Calculated properties

compound	space group	case	functional	remark	result	measured
Zn₂SnPbW₂O₁₂	No. 147	cell parameters taken from Zn₂SnGeW₂O₁₂	M11	-	calculated direct gap Eg,dir 8.680 eV	-
triclinic tetrathiafulvalene (C₆H₄S₄)	-	-	HSE06+D3	-	calculated direct gap Eg,dir 2.782 eV	-
In₃B₂As₅	No. 44	-	MS0	-	calculated Eg 0.20 eV	-
LiNi₂	No. 227	-	OFR2	-	near-Fermi-level density of states (DOS, window half-width ≈ 0.2 eV) 0.750 states/eV per atom	-
Fe	No. 166	-	HSE03+SOC	-	calculated Eg 0.00 eV	Fe (Im-3m): band gap = 0 eV (a metal, no gap)
TaNbNi	No. 69	-	HSE06	without LO-TO splitting	maximum zone-center phonon frequency (no LO-TO splitting) 344 cm⁻¹	-
BaZn₂Al	No. 63	-	MACE-MPA-0 (machine-learned potential)	without LO-TO splitting	maximum zone-center phonon frequency (no LO-TO splitting) 271 cm⁻¹	-
Nb₅MoSi₂	No. 115	-	PET-OMat-S (machine-learned potential)	-	bulk modulus B0 178 GPa	-
Ca₄GeTeSe₄	No. 87	-	HSE06	-	calculated direct gap Eg,dir 1.877 eV	-
InGeP	No. 156	biaxial ε∥ = +0.75%, (0001) plane	B1WC	-	calculated direct gap Eg,dir 0.706 eV	-
Sn₂As₂Se₅	No. 164	-	MACE-MPA-0+D3(BJ) (machine-learned potential)	-	G_Hill 18.39 GPa; E_Hill 47.48 GPa; stiffness matrix element C11 73.75 GPa; stiffness matrix element C12 26.98 GPa; stiffness matrix element C13 28.79 GPa; stiffness matrix element C33 39.59 GPa	-
In₃CuO	No. 127	-	PBEsol	-	stiffness matrix element C11 42.05 GPa; stiffness matrix element C12 92.64 GPa; stiffness matrix element C13 53.17 GPa; stiffness matrix element C33 96.40 GPa; stiffness matrix element C44 -12.45 GPa	-
Ta5Mn4Co	P4/mmm	at 16 GPa	LDA	-	magnetic moment per atom 0.09 Bohr magnetons per atom	-
SrPbHf₂O₆	No. 44	biaxial ε∥ = -0.75%, (100) plane	HSE06+BSE	-	spectral reflectance at 589 nm 16.85 %; real part of the complex refractive index at 589 nm 2.393	-
CoCu₇	No. 187	-	SevenNet-l3i5 (machine-learned potential)	-	formation energy 0.05 eV per atom	-
Rh3NiAl6	Amm2	at 12 GPa	r²SCAN+rVV10	-	near-Fermi-level density of states (DOS, window half-width ≈ 0.2 eV) 0.410 states/eV per atom	-
Sr₂FeWO₆	No. 225	FM spin arrangement	WC	-	calculated Eg 0.00 eV	-
NbV₂Ge₆	No. 21	-	r2SCAN	-	near-Fermi-level density of states (DOS, window half-width ≈ 0.2 eV) 0.518 states/eV per atom	-
Ca5Au4Mg	P4/mmm	-	PBEsol	-	atomic volume 24.2 Å³ per atom	-
CrMo₂Mn₆Si₃	No. 12	-	r2SCAN	-	atomic volume 11.5 Å³ per atom	-
ordered TaRhAs₀.₇₅P₀.₂₅	No. 6	-	WC	doubtful: it includes the strain energy of another functional's geometry	formation energy -0.54 eV per atom	-
HfTa4N4	I4/m	on the lattice of HfZr4N4	OFR2	-	calculated Eg 0.00 eV	-
ordered Cu₂HgSi₀.₅Ge₀.₅S₄	No. 38	-	HSE12s	-	calculated direct gap Eg,dir 1.539 eV	-
Ba₄SbAsBr₂	No. 119	cell parameters taken from Sr₄SbAsBr₂	r²SCAN0	-	calculated Eg 1.38 eV	-